{"formula": "Pb2CdSnTe4", "sg": "P4mm", "xc": "GGA-PBEsol", "lowest optical phonon at the zone centre (negative if imaginary) [cm⁻¹]": -25.83}
{"formula": "Sn2Ge3Se6", "sg": "C2", "xc": "PET-MAD-S 1.6 (machine-learned potential)", "formation energy [eV/atom]": -0.26}
{"formula": "InB5P4As2", "sg": "P3m1", "xc": "MS0", "density of states within about 0.4 eV of the Fermi level [states/eV per atom]": 0.131}
{"formula": "scheelite-type scandium vanadate", "sg": "I4_1/a", "xc": "evGW0@r2SCAN", "computed band gap [eV]": 4.57, "experimental value": "ScVO4 (I41/amd): optical gap = 3.49 eV (77 K, lowest band of the luminescence excitation spectrum)"}
{"formula": "Mg3Y6Al2In", "sg": "Immm", "xc": "GGA-PBEsol", "remark": "without LO-TO splitting", "highest zone-center phonon [cm-1]": 253}
{"formula": "Sc2IrCu", "sg": "Fm-3m", "xc": "r²SCAN", "lowest optical phonon at the zone centre (negative if imaginary) [cm⁻¹]": 104.9}
{"formula": "CoAuIn3", "sg": "P3m1", "case": "at 3 GPa", "xc": "MS2", "density of states within about 0.2 eV of the Fermi level [states/eV per atom]": 0.319}
{"formula": "AgAuIn4", "sg": "P4/mmm", "xc": "r²SCAN", "formation energy [eV/atom]": -0.18}
{"formula": "Au2P2Se3S", "sg": "Cm", "xc": "optB88-vdW", "volume [Å³/atom]": 24.8}
{"formula": "Sb2N2TeSe", "sg": "P-1", "xc": "PBEsol+D3(BJ)", "hole mass (harmonic mean over directions) [m_e]": 0.237}
{"formula": "Ag2HgGeSSe3", "sg": "Cm", "xc": "HLE16", "hole mass (harmonic mean over directions) [m_e]": 1.069}
{"formula": "Sc4RuIr3", "sg": "Im-3m", "xc": "GGA-PBEsol", "formation energy [eV/atom]": -0.92}